| Crystal | Space group | Case | Theory | Remark | Volume [Å³/atom] | measured |
|---|---|---|---|---|---|---|
| Al1 Cu1 Si1 Te4 | I-4 | biaxially strained by -2% in the (001) plane | GGA-PBEsol | - | 28.1 | - |
| Co7 Sn1 | Fm-3m | - | GGA-PBEsol | - | 11.4 | - |
| Nb5Si3 | I4/mcm | +1.5% uniaxial strain along [100] | GGA-PBEsol | - | 15.9 | unstrained Nb5Si3 (I4/mcm): volume = 15.91 Å³/atom (diffraction) |
| fcc Ar | Fm-3m | P = 8 GPa | rVV10 | - | 22.8 | - |
| Sn2 Te6 Ti1 | R-3 | ordered R-3 structure with 33% unlike-atom pairs | r²SCAN+D3(BJ) | - | 30.4 | - |
| Ag1 La5 Se8 | I-4 | - | HSE | - | 26.3 | - |
| La4 Se3 Sn1 | I4/mmm | -0.75% strain applied along the [110] axis | GGA-PBEsol | - | 29.0 | - |
| In3 Se4 | R-3m | -3.6% strain applied along the [1-100] axis | HSE06+D3(BJ) | - | 23.7 | - |
| Nb3 S1 | Pm-3n | - | PET-OMAD-S (machine-learned potential) | - | 15.7 | - |
| Ce1 Cu2 La1 Sn2 | P-6m2 | - | r²SCAN | doubtful | 24.8 | - |
| Ga3 Ge1 Sr4 | Pmm2 | - | GGA-PBEsol | - | 29.6 | - |
| Mg1 N1 Zr2 | Cmcm | - | MACE-MPA-0 (machine-learned potential) | - | 17.6 | - |